K2Li2SeTe (space group P4mm) | PBEsol (remark: without LO-TO splitting) | maximum zone-center phonon frequency (no LO-TO splitting): 354 cm^-1
intermetallic CaHf2Ir2 (space group I4/mmm, tetragonal) | PBEsol (remark: without LO-TO splitting) | maximum zone-center phonon frequency (no LO-TO splitting): 205 cm^-1
ordered Cd0.2Hg0.2Zn0.6S (space group R3m, rhombohedral) | r2SCAN (remark: without LO-TO splitting) | maximum zone-center phonon frequency (no LO-TO splitting): 341 cm^-1
intermetallic HfCoZn (space group Cmcm, orthorhombic) | MACE-MPA-0 (machine-learned potential) (remark: without LO-TO splitting) | maximum zone-center phonon frequency (no LO-TO splitting): 250 cm^-1
AsBi3S2Se4 (space group Cm, monoclinic) | r²SCAN+D3(BJ) (remark: without LO-TO splitting) | maximum zone-center phonon frequency (no LO-TO splitting): 244 cm^-1
Pt5Sn2 (space group P4/mmm) | PBEsol (remark: without LO-TO splitting) | maximum zone-center phonon frequency (no LO-TO splitting): 209 cm^-1
S3Se3Sn2Zr (space group P3m1, trigonal), +1.5% uniaxial strain along [11-20] | rVV10 (remark: without LO-TO splitting) | maximum zone-center phonon frequency (no LO-TO splitting): 303 cm^-1
rutile O2Pb, +2.4% biaxial strain in the (100) plane | PET-OMAD-S (machine-learned potential) (remark: without LO-TO splitting) | maximum zone-center phonon frequency (no LO-TO splitting): 585 cm^-1; vs experiment: unstrained O2Pb (P42/mnm): highest zone-centre phonon 653 cm⁻¹ (Raman)
ordered Zn0.5Cd0.5Se (space group Cm, monoclinic), at 1 GPa | PBEsol (remark: without LO-TO splitting) | maximum zone-center phonon frequency (no LO-TO splitting): 221 cm^-1
Cs3RbAu2P2 (space group Pm), +3% biaxial strain in the (001) plane | PBEsol (remark: without LO-TO splitting) | maximum zone-center phonon frequency (no LO-TO splitting): 297 cm^-1
LaPd4Zn (space group Cmmm), -1.5% biaxial strain in the (100) plane | HSE06 (remark: without LO-TO splitting) | maximum zone-center phonon frequency (no LO-TO splitting): 253 cm^-1
MnP-type GePt, +1.5% biaxial strain in the (001) plane | PET-OMat-S (machine-learned potential) (remark: without LO-TO splitting) | maximum zone-center phonon frequency (no LO-TO splitting): 234 cm^-1
intermetallic Ti3Ga (space group P63/mmc, hexagonal), on the lattice of Ti3Sn | HSE06 (remark: without LO-TO splitting) | maximum zone-center phonon frequency (no LO-TO splitting): 272 cm^-1
Al2Ga2N3P (space group P3m1, trigonal), +1.6% biaxial strain in the (0001) plane, other dimensions held | r2SCAN (remark: without LO-TO splitting) | maximum zone-center phonon frequency (no LO-TO splitting): 730 cm^-1
intermetallic CaMgAgLa (space group F-43m, cubic) | PET-OMat-S (machine-learned potential) (remark: without LO-TO splitting) | maximum zone-center phonon frequency (no LO-TO splitting): 197 cm^-1
Y3Pt2Zn (space group P4/mmm), on the lattice of Y3Co2Zn | MACE-MPA-0 (machine-learned potential) (remark: without LO-TO splitting) | maximum zone-center phonon frequency (no LO-TO splitting): 176 cm^-1
CdSnF6 (cadmium tin fluoride) (space group Fm-3m, cubic), on the lattice of CaSnF6 | PBEsol+D3(BJ)-ATM (remark: without LO-TO splitting) | maximum zone-center phonon frequency (no LO-TO splitting): 606 cm^-1
ZrTa2Si2 (zirconium tantalum silicide) (space group P4/mbm, tetragonal) | HSE06 (remark: without LO-TO splitting) | maximum zone-center phonon frequency (no LO-TO splitting): 466 cm^-1
ordered Mg0.2Hg0.8S0.8Se0.2 (space group R3m, rhombohedral), -0.8% biaxial strain in the (0001) plane | CHGNet 0.3.0 (machine-learned potential) (remark: without LO-TO splitting) | maximum zone-center phonon frequency (no LO-TO splitting): 318 cm^-1
intermetallic Zr4AuCu (space group I422, tetragonal) | MACE-MPA-0 (machine-learned potential) (remark: without LO-TO splitting) | maximum zone-center phonon frequency (no LO-TO splitting): 189 cm^-1
monoclinic GaTe (space group C2/m, monoclinic) | PET-MAD-S 1.6+D3(BJ) (machine-learned potential) (remark: without LO-TO splitting) | maximum zone-center phonon frequency (no LO-TO splitting): 294 cm^-1; vs experiment: highest zone-centre phonon 284 cm⁻¹ (Raman scattering)
ordered Ga0.75Al0.25P0.25As0.75 (space group Amm2, orthorhombic) | PBEsol (remark: without LO-TO splitting) | maximum zone-center phonon frequency (no LO-TO splitting): 375 cm^-1
TiAl2Si (titanium aluminum silicide) (space group I4/mmm, tetragonal), on the lattice of ZrAl2Si | HSE06 (remark: without LO-TO splitting) | maximum zone-center phonon frequency (no LO-TO splitting): 331 cm^-1
MoVSe4 (molybdenum vanadium selenide) (space group P-6m2, hexagonal) | r²SCAN+rVV10 (remark: without LO-TO splitting) | maximum zone-center phonon frequency (no LO-TO splitting): 359 cm^-1